tetragonal BaO₃Ti (space group P4mm, tetragonal) was studied in hybrid DFT (HSE06), where its calculated E_gap equals 3.23 eV. When it is measured, the band gap is 3.3 eV.
Within hybrid DFT (HSE06), AlGeSc₃ (space group Pm3̄m, cubic) is found to have a calculated E_gap of 0.00 eV.
Within hybrid DFT (HSE06), GaIn₃Se₂Te₂ (space group F222, orthorhombic) (uniaxial [001] strain of +1%) is found to have a calculated E_gap of 0.44 eV.
Within r²SCAN+rVV10, SSe₃Sn₂ (space group P3m1, trigonal) (at a pressure of 1.5 GPa) is found to have a calculated E_gap of 0.61 eV.
Within DFT (PBEsol), Al₃As₅Ga₃N (space group Pm, monoclinic) (uniaxial [001] strain of -2.4%) is found to have a calculated E_gap of 0.00 eV.
ferroelectric LiNbO₃ (space group R3c, rhombohedral) (uniaxially strained by -3% along [112̄0], zero transverse strain) was studied in PBE0@PBE, where its calculated E_gap equals 6.14 eV. Experimentally, LiNbO3 (R3c) has an optical gap of 3.72 eV (single crystal, undoped).
Within HSE06@PBE, AlGaO₃ (space group R3̄, rhombohedral) (-0.8% equibiaxial strain in (0001)) is found to have a calculated E_gap of 5.67 eV. When AlGaO3 (alloy, R-3c) is measured, the band gap is 6.45 eV (film, XPS energy-loss onset).
NbO2 (space group Fm-3m) (at 6 GPa) was studied in DFT (PBEsol), where its calculated E_gap equals 0.00 eV. Experiment gives NbO2 (I41/a) at ambient pressure a band gap of 0.88 eV.
Within GW (G₀W₀@PBE), C₂Sr-I (uniaxial [001] strain of +3%) is found to have a calculated E_gap of 3.55 eV.
Within GW (G₀W₀@PBEsol), Al₂As₅Ga₄Sb (space group Pm, monoclinic) is found to have a calculated E_gap of 0.95 eV.
Within rVV10, Co₂Sn₂Th (space group P4/nmm, tetragonal) (treated as non-magnetic) is found to have a calculated E_gap of 0.00 eV.
Within DFT (PBE), CdP₂ (space group I4₁22, tetragonal) is found to have a calculated E_gap of 0.76 eV. In the lab, CdP2 (phase not stated) shows a band gap of 2.02 eV.